Calculated properties

ScPb2BiO6 (Fm-3m) by PBEsol => density ρ 9.022 g/cm3, nearest-neighbor distance averaged over all atoms 2.231 Å, lattice constant a 8.256 Å, ⟨d_NN⟩ (Bi site, 6-fold coordination) 2.071 Å
Hf3 N8 Si3 (R-3m) by PBEsol => density ρ 8.152 g/cm3, nearest-neighbor distance averaged over all atoms 1.965 Å, lattice constant a 5.857 Å, c-axis lattice parameter 15.05 Å, average distance from the Hf site to its first coordination shell 2.078 Å
rutile-type NiF2 by PBE => density ρ 4.655 g/cm3, nearest-neighbor distance averaged over all atoms 2.024 Å, lattice constant a 4.720 Å, c-axis lattice parameter 3.097 Å, ⟨d_NN⟩ (Ni site, 6-fold coordination) 2.028 Å; vs experiment: density 4.72 g/cm³ (pycnometry in benzene), a = 4.65, c = 3.08 Å (rutile)
Co1 Ge2 Si2 Zr1 (C2) by PBEsol => density ρ 6.489 g/cm3, nearest-neighbor distance averaged over all atoms 2.578 Å, lattice constant a 4.894 Å, length of lattice vector b 8.242 Å, c-axis lattice parameter 5.044 Å, conventional unit-cell parameter β 117.8 degrees
C15 TaV2 (Fd-3m), +1% uniaxial strain along [001] by r2SCAN => density ρ 10.47 g/cm3, nearest-neighbor distance averaged over all atoms 2.646 Å, minimum first-shell coordination distance d_min of Ta 2.936 Å, maximum first-shell Ta–neighbour separation r_max 3.077 Å, average strain perpendicular to the loading direction -0.393 %
ordered Hf0.5Zr0.5B (Pmc21) by PBEsol => density ρ 9.331 g/cm3, nearest-neighbor distance averaged over all atoms 2.188 Å, lattice constant a 3.216 Å, length of lattice vector b 4.947 Å, c-axis lattice parameter 6.518 Å, ⟨d_NN⟩ (Zr site, 6-fold coordination) 2.523 Å
Hf1 Si4 Ta3 (Pmm2) by PBEsol => density ρ 10.80 g/cm3, nearest-neighbor distance averaged over all atoms 2.666 Å, lattice constant a 3.218 Å, length of lattice vector b 8.130 Å, c-axis lattice parameter 4.901 Å, ⟨d_NN⟩ (Hf site, 10-fold coordination) 2.806 Å
alpha-Ga4GeO8 by PBE => density ρ 5.393 g/cm3, nearest-neighbor distance averaged over all atoms 1.876 Å, lattice constant a 12.43 Å, length of lattice vector b 3.049 Å, c-axis lattice parameter 9.532 Å, conventional unit-cell parameter β 125.2 degrees; vs experiment: a = 12.169, b = 3.005, c = 9.414 Å (diffraction, on the paper's own axes)
ordered HgS0.8Se0.2 (Cm) by PBEsol => density ρ 7.680 g/cm3, nearest-neighbor distance averaged over all atoms 2.558 Å, lattice constant a 13.93 Å, length of lattice vector b 4.198 Å, c-axis lattice parameter 10.29 Å, conventional unit-cell parameter β 119.5 degrees
Cd1 Ge2 Hf1 O5 (P3m1) by rev-vdW-DF2 => density ρ 6.420 g/cm3, nearest-neighbor distance averaged over all atoms 2.101 Å, lattice constant a 3.299 Å, c-axis lattice parameter 14.16 Å, ⟨d_NN⟩ (Cd site, 3-fold coordination) 2.086 Å
AlGaAs2 (P3m1) by PBE => density ρ 4.327 g/cm3, nearest-neighbor distance averaged over all atoms 2.483 Å, lattice constant a 4.050 Å, c-axis lattice parameter 13.32 Å, ⟨d_NN⟩ (As site, 4-fold coordination) 2.486 Å
GeSiO4 (Pnc2) by r2SCAN => density ρ 5.425 g/cm3, nearest-neighbor distance averaged over all atoms 1.780 Å, lattice constant a 4.639 Å, length of lattice vector b 4.196 Å, c-axis lattice parameter 5.181 Å, ⟨d_NN⟩ (Ge site, 6-fold coordination) 1.880 Å
hexagonal close-packed Pd by PBE => density ρ 11.46 g/cm3, nearest-neighbor distance averaged over all atoms 2.769 Å, lattice constant a 2.769 Å, c-axis lattice parameter 4.644 Å, ⟨d_NN⟩ (Pd site, 12-fold coordination) 2.794 Å; vs experiment: Pd (Fm-3m): density 12 g/cm³ (at STP)
CsCl-type CsAu, +2% [110] uniaxial strain by PBE => density ρ 6.488 g/cm3, nearest-neighbor distance averaged over all atoms 3.767 Å, minimum first-shell coordination distance d_min of Cs 3.767 Å, maximum first-shell Cs–neighbour separation r_max 3.832 Å, average strain perpendicular to the loading direction -0.462 %; vs experiment: unstrained CsAu (CsCl type, Pm-3m): density 7.065 g/cm³
B2 AuLi by PBE => density ρ 10.90 g/cm3, nearest-neighbor distance averaged over all atoms 2.722 Å, lattice constant a 3.143 Å, ⟨d_NN⟩ (Li site, 8-fold coordination) 2.722 Å
Au1 Bi2 (P6/mmm) by PBE => density ρ 12.21 g/cm3, nearest-neighbor distance averaged over all atoms 3.160 Å, lattice constant a 5.528 Å, c-axis lattice parameter 3.160 Å, ⟨d_NN⟩ (Au site, 14-fold coordination) 3.504 Å
Mg1 Mn6 Sn6 (P6/mmm), collinear AFM, moments changing sign from one (10-11) plane to the next by PBEsol => density ρ 7.939 g/cm3, nearest-neighbor distance averaged over all atoms 2.723 Å
Ir1 O4 Ta1 (P21/c) by PBEsol => density ρ 11.92 g/cm3, nearest-neighbor distance averaged over all atoms 2.015 Å, lattice constant a 4.984 Å, length of lattice vector b 4.935 Å, c-axis lattice parameter 4.954 Å, conventional unit-cell parameter β 90.04 degrees
YAgO2 (P63/mmc) by PBE => density ρ 5.649 g/cm3, nearest-neighbor distance averaged over all atoms 2.126 Å, lattice constant a 3.531 Å, c-axis lattice parameter 12.45 Å, ⟨d_NN⟩ (Y site, 6-fold coordination) 2.290 Å
ordered Hg0.375Zn0.625O (Pm) by PBE => density ρ 7.681 g/cm3, nearest-neighbor distance averaged over all atoms 2.043 Å, lattice constant a 8.235 Å, length of lattice vector b 3.360 Å, c-axis lattice parameter 8.311 Å, conventional unit-cell parameter β 96.58 degrees
Cu1 Ni1 (Pmma) by PBEsol => density ρ 9.381 g/cm3, nearest-neighbor distance averaged over all atoms 2.462 Å
Co1 Fe1 Nb1 Si1 (F-43m), +3% [110] uniaxial strain by PBEsol => density ρ 7.941 g/cm3, nearest-neighbor distance averaged over all atoms 2.486 Å, minimum first-shell coordination distance d_min of Fe 2.488 Å, maximum first-shell Fe–neighbour separation r_max 2.554 Å, average strain perpendicular to the loading direction -0.953 %
O6 Sc1 Sn2 Ta1 (P4/mmm) by PBEsol => density ρ 7.064 g/cm3, nearest-neighbor distance averaged over all atoms 2.129 Å, lattice constant a 4.022 Å, c-axis lattice parameter 8.127 Å, ⟨d_NN⟩ (Sn site, 12-fold coordination) 2.865 Å
Ta3Nb4N7 (I4/mmm), I4/mmm order with 38% unlike pairs by PBE => density ρ 11.10 g/cm3, nearest-neighbor distance averaged over all atoms 2.189 Å, lattice constant a 3.108 Å, c-axis lattice parameter 31.37 Å